HfW3Cl10 (space group R-3)
functional: HSE
calculated Eg: 4.2 eV

K₂CaSi₄O₁₀ (space group P1̄, No. 2)
functional: r²SCAN+rVV10
shear modulus of elasticity: 24 GPa
E-modulus: 61 GPa

SrY₃Si₄ (space group Imm2, No. 44)
functional: r²SCAN+rVV10
remark: the magnetic order is undecided
magnetic moment per atom: 0.1 μ_B/atom

RbCdSF (space group P63mc)
functional: G0W0@r²SCAN (with r²SCAN's spin-orbit coupling added)
calculated smallest direct gap from G0W0 with spin-orbit coupling: 3.70 eV
calculated ΔEg (direct minus fundamental, SOC-corrected G0W0): 0.00 eV

PtCu6Ga (space group Fm-3m)
functional: r²SCAN
shear modulus of elasticity: 49 GPa
E-modulus: 134 GPa

(110) Sc₂VO₅ surface (space group Cmc2₁, No. 36)
functional: r²SCAN+rVV10
E_vac − E_VBM: 4.3 eV

NaNb6Ge6Sb6 (space group P4/nmm)
functional: r²SCAN
atomic volume: 20 Å³/atom

Rb2BaSc9Hf6N18 (space group P-31m)
functional: r²SCAN
shear modulus of elasticity: 125 GPa
E-modulus: 306 GPa

Li₄₇TcO₂₃N (space group Pm, No. 6)
functional: r²SCAN
remark: the magnetic order is undecided
largest local moment: 0.50 μB
magnetisation μ0M: 0.02 T
FM stabilisation energy against the most favourable competing order: -0.1 meV per magnetic atom

NbCo₆Sn₃ (space group P6₃/m, No. 176)
functional: r²SCAN
bulk modulus B0: 81 GPa

HgTi₂S₄ (space group P2/m, No. 10)
functional: r²SCAN
magnetic moment per atom: 0.0 μ_B/atom

ZrOs2 (space group P63/mmc), (10-11) surface
functional: r²SCAN
surface energy per unit area: 2.7 J m-2

Si₂ON₂ (disilicon dinitride oxide) (space group Imm2, No. 44)
functional: r²SCAN
density ρ: 2.78 g/cm^3
formation energy with respect to competing phases: 35 meV per atom
E_coh: 6.15 eV/atom
experiment: Si2ON2 (orthorhombic, Cmc21): density = 2.81 g/cm³ (theoretical density)

V₄CoNi₃Cu₄ (space group P4mm, No. 99)
functional: r²SCAN
E_form: -0.1 eV/atom

K₂HfO₂(O₂) (space group C2/c, No. 15)
functional: r²SCAN
self-trapping energy EST of a hole: 1.56 eV
depth of the in-gap state of the self-trapped hole: 3.20 eV
STH level depth on oxygen: 3.20 eV

TeO2 (space group Pbcn)
functional: r²SCAN+rVV10
density ρ: 5.25 g/cm^3
formation energy with respect to competing phases: 113 meV per atom
E_coh: 3.74 eV/atom
experiment: TeO2 (P41212): cohesive energy = 3.57 eV per atom (heats of formation); TeO2 (α (paratellurite), P41212): density = 6 g/cm³ (single crystal)

sulvanite-type Cu3NbS4 (space group P-43m), no spin
functional: HSE
E_form: -0.7 eV/atom

scheelite-type CaMoO4 (space group I41/a)
functional: HSE
calculated lowest direct bandgap: 5.07 eV
density ρ: 4.22 g/cm^3
formation energy with respect to competing phases: -148 meV per atom
experiment: band gap = 3.87 eV (powder, optical band gap), density = 4.35 g/cm³ (tetragonal, 298 K)

Li₄CdZnIn₄Se₄S₆ (space group C2, No. 5)
functional: r²SCAN+rVV10
atomic volume: 24 Å³/atom

MnNb₇S₁₆ (space group Pmma, No. 51)
functional: r²SCAN+rVV10
shear modulus of elasticity: 29 GPa
E-modulus: 73 GPa

Ta2Ir2GaAs (space group I-42d)
functional: r²SCAN
optical dielectric constant calculated with r2SCAN: 17.36

ordered In₀.₇₅Ga₁.₂₅O₃ (space group Ia3̄d, No. 230), neutral gallium-site vacancy
functional: r²SCAN
change in total cell magnetization due to one vacancy: 1 μB

Sc6HfNb5O24 (space group P-1)
functional: r²SCAN
density ρ: 5.09 g/cm^3
formation energy with respect to competing phases: 38 meV per atom

Zr2Si2TeSe (space group P4mm)
functional: r²SCAN
atomic volume: 21 Å³/atom